DFT results

Zn2SnGeO6 (#146); DFT-PBE; computed smallest direct gap: 1.157 eV
CoNi2Pd (#10); DFT (r2SCAN); density of states within about 0.2 eV of the Fermi level: 0.918 states/eV per atom; mean Fermi velocity: 3.264 10⁵ m/s; spin polarisation near the Fermi level: -70.23 %; largest spin moment on one atom: 2.011 μB
Hf2CoPt3Si4 (C222); r2SCAN+rVV10 (remark: doubtful: it includes the strain energy of another functional's geometry); formation energy: -0.8 eV/atom
NaMg4LaAs4 (#10); PET-OMat-S+D3(BJ) (machine-learned potential); lowest optical phonon at the zone centre (negative if imaginary): 81.19 cm⁻¹
ordered In0.125Ga0.875Se (#156); PBE+D3(BJ); formation energy: -0.5 eV/atom
InGaPAs (#25), (001)-plane biaxial strain: -1.5%; DFT (LDA); volume: 23 Å³/atom
Au4InAg (#146); PET-OMAD-S (machine-learned potential); bulk modulus: 137 GPa
Pb4C3Ge (#115), (001)-plane biaxial strain: -3%; DFT-PBEsol; lattice constant a: 3.724 Å; lattice constant c: 12.30 Å; density: 9.124 g/cm³; mean distance to the nearest neighbour: 2.359 Å; shortest distance from Ge to its first shell of neighbours: 2.824 Å; longest distance from Ge to its first shell of neighbours: 2.824 Å
TaNbRu6 (P4/mmm), +1.6% biaxial strain in the (001) plane, other dimensions held; DFT (LDA); density of states within about 0.2 eV of the Fermi level: 1.159 states/eV per atom; mean in-plane stress, positive in tension: 10.13 GPa
BaSr2V2O6 (#12); DFT (r2SCAN); net magnetic moment: 0.3 μB/atom
SrTiO3 (#38), at the lattice parameters of BaTiO3; GW (G₀W₀@PBE); computed band gap: 4.3 eV; vs lab value: SrTiO3 (perovskite): band gap = 3.2 eV (n-type anode, band-gap light photon energy)
Mg8CoNiO10 (#1); DFT (r2SCAN); net magnetic moment: 0.1 μB/atom
HfSnSe2Te2, atomically thin sheet; DFT-PBEsol; density of states within about 0.2 eV of the Fermi level: 0.188 states/eV per atom
Ta2Nb4C3 (#164), +1.5% strain applied along the [1-100] axis; DFT-PBE; computed band gap: 0.0 eV
Pt3Zn3Sn2 (R3m); PET-OMAD-S (machine-learned potential); elastic constant C11: 73.89 GPa; elastic constant C12: 151.3 GPa; elastic constant C13: 65.16 GPa; elastic constant C33: 68.80 GPa; elastic constant C44: -10.38 GPa
ordered ZnSe0.5Te0.5 (#115); DFT-PBEsol (remark: without LO-TO splitting); highest zone-center phonon frequency: 195 cm-1
ordered Ga0.5Al0.5P (#156), P3m1-type order, 25% pairs of dissimilar atoms; DFT-PBE; density: 3.158 g/cm³; mean distance to the nearest neighbour: 2.381 Å; lattice constant a: 3.884 Å; lattice constant c: 25.55 Å
zinc-blende InAs (F-43m), +1.5% biaxial strain in the (110) plane; SevenNet-l3i5 (machine-learned potential); lowest optical phonon at the zone centre (negative if imaginary): 191.8 cm⁻¹
Pb5SeTe4 (R-3m), -4.5% uniaxial strain along [11-20]; LAK (remark: doubtful); hole mass (harmonic mean over directions): 0.110 m_e
Sn2WMoS8 (#25), +1.5% strain applied along the [100] axis; DFT (LDA); density of states within about 0.4 eV of the Fermi level: 0.327 states/eV per atom
ordered Ge1.5Si1.5N4 (#166), +1.2% strain applied along the [1-100] axis; DFT-PBEsol; energy relative to the unstrained cell: 2.034 meV/atom; uniaxial stress, positive in tension: 6.151 GPa
ordered Sc0.5Al0.5N (#156); GW (G₀W₀@PBE); computed band gap: 4.4 eV
HfTiI8 (P2); hybrid DFT (HSE06); computed band gap: 1.9 eV
L12 Pt3Ga; DFT (r2SCAN); elastic constant C44: 102.8 GPa; Poisson's ratio (Hill average): 0.337; longitudinal speed of sound in a polycrystal: 4.429 km/s; transverse speed of sound in a polycrystal: 2.196 km/s; elastic Debye temperature: 298.0 K
rhombohedral Sb, +4.5% shear, axes [0001] and [1-100]; DFT (LDA); lowest optical phonon at the zone centre (negative if imaginary): 77.07 cm⁻¹
CdMnTe2 (#122), 1.5 GPa; DFT-PBEsol; volume: 31 Å³/atom
Cs2SiF6 (Fm-3m); DFT (LDA); formation energy: -3.4 eV/atom; vs lab value: formation enthalpy = -3.226 eV/atom (298 K)
MoReS2Se2 (P-6m2), +1.6% biaxial strain in the (0001) plane; DFT (LDA); computed band gap: 0.0 eV
WMoS3Se (#156), (0001)-plane biaxial strain: +2%; optB88-vdW; hole mass (harmonic mean over directions): 0.700 m_e; energy relative to the unstrained cell: 12.11 meV/atom; mean in-plane stress, positive in tension: 4.947 GPa
CuGaO2 (P-6m2); MACE-MPA-0 (machine-learned potential); shear modulus (Hill average): 13.77 GPa; Young's modulus (Hill average): 40.03 GPa; elastic constant C11: 148.9 GPa; elastic constant C12: 144.8 GPa; elastic constant C13: 129.0 GPa; elastic constant C33: 201.2 GPa
ordered Sn0.25Si0.75C (#156), (0001)-plane biaxial strain: +3%; DFT-PBEsol; lattice constant a: 3.291 Å; lattice constant c: 10.47 Å; density: 4.245 g/cm³; mean distance to the nearest neighbour: 1.921 Å; shortest distance from Si to its first shell of neighbours: 1.861 Å; longest distance from Si to its first shell of neighbours: 1.991 Å
CaSO4 (Pmn21); SevenNet-0 (machine-learned potential); volume: 14 Å³/atom; vs lab value: CaSO4 (Cmcm): volume = 12.76 Å³/atom (diffraction)